crystal	space group	system	method	remark	average volume per atom [A^3/atom]	experiment
Mg$_{2}$RhAu$_{4}$	I4/mmm, #139	-	PET-OMat-S (machine-learned potential)	-	18.5	-
Ca₃AsBr₃	Pm3̄m, #221	-	PET-MAD-S 1.6 (machine-learned potential)	-	29.7	-
Ag2CuAl3	Cmmm	-	PBEsol	-	15.2	-
GaAl$_{3}$As$_{4}$	Pmm2, #25	-	r2SCAN+D4	-	22.6	-
SrPt$_{2}$Ga$_{3}$	P6/mmm, #191	-	HSE06	-	18.8	-
Mg4ZnO5	R-3m	at 3 GPa	rigid-ion Morse (force field)	-	9.3	-
AlN	F$\bar{4}$3m, #216	-1.5% uniaxial strain along [111]	PET-OMat-S (machine-learned potential)	-	10.5	unstrained AlN (P63mc): volume 10.43 Å³/atom (diffraction)
BaAuIn2Ge	I4mm	-	LDA	-	24.3	-
BiFeO$_{3}$	Pm, #6	-	r2SCAN	not the ground state	13.7	BiFeO3 (R3c): volume 12.47 Å³/atom (295 K, diffraction)
SrCa2SSe2	Immm	-2.4% biaxial strain in the (001) plane	r2SCAN	-	25.7	-
Rb$_{3}$KS$_{2}$	P$\bar{4}$m2, #115	-	WC	-	36.7	-
Hg$_{2}$PbGeP$_{4}$	I$\bar{4}$, #82	-	LDA	-	23.4	-
CaS3	Aea2	-	r2SCAN	-	22.4	-
Sn$_{2}$GeSi	P$\bar{4}$m2, #115	at 8 GPa	r2SCAN	-	25.1	-
Fe$_{3}$Ni$_{5}$	P2/m, #10	-	HSE06	-	11.6	-
MgI2	I-42d	-	PBEsol	-	40.7	MgI2 (P-3m1): volume 34.18 Å³/atom (150 K, diffraction)
Ga$_{2}$AlP$_{2}$As	P$\bar{3}$m1, #164	at 3 GPa	r2SCAN	-	16.8	-
Ge$_{3}$Si$_{2}$	R$\bar{3}$m, #166	-	r2SCAN+SOC	-	21.6	-
Y$_{2}$Cu$_{2}$Te	P$\bar{6}$m2, #187	-	MACE-MPA-0 (machine-learned potential)	-	23.6	-
KAlSbH	R3m, #160	+1% biaxial strain in the (0001) plane	WC	-	26.1	-
In$_{2}$AlP$_{3}$	P$\bar{3}$m1, #164	-2% biaxial strain in the (0001) plane	vdW-DF3-opt2	-	18.9	-
Lu4Al3N7	R3m	-	PBEsol	-	11.0	-
AgMnInTe3	P1	+3% biaxial strain in the (100) plane	r2SCAN	-	33.9	-
CsRbH$_{4}$As$_{2}$	Pm, #6	-	MACE-MPA-0+D3(BJ) (machine-learned potential)	-	24.0	-
Y$_{2}$LuCrO	P4/mmm, #123	at 15 GPa	MACE-MPA-0 (machine-learned potential)	-	18.9	-
LiZrRhSn	F$\bar{4}$3m, #216	-2.25% biaxial strain in the (001) plane	SevenNet-l3i5 (machine-learned potential)	-	16.9	-
CdSnO2	I-42d	-	HSE06	-	17.8	-
Pt$_{3}$RhCu$_{2}$Al$_{6}$	I4mm, #107	-	HSE06	-	13.8	-
Mg$_{2}$RuH$_{6}$	Fm$\bar{3}$m, #225	-	r2SCAN+D3(BJ)	-	7.8	-
MoWRh$_{4}$Cu$_{2}$	Cmmm, #65	-	HSE06	-	13.5	-
WCuAl	P4/nmm	-	BEEF-vdW	-	14.6	-
Mg$_{2}$Cd$_{2}$SSe$_{3}$	P3m1, #156	+2% biaxial strain in the (11-20) plane	LDA	-	26.4	-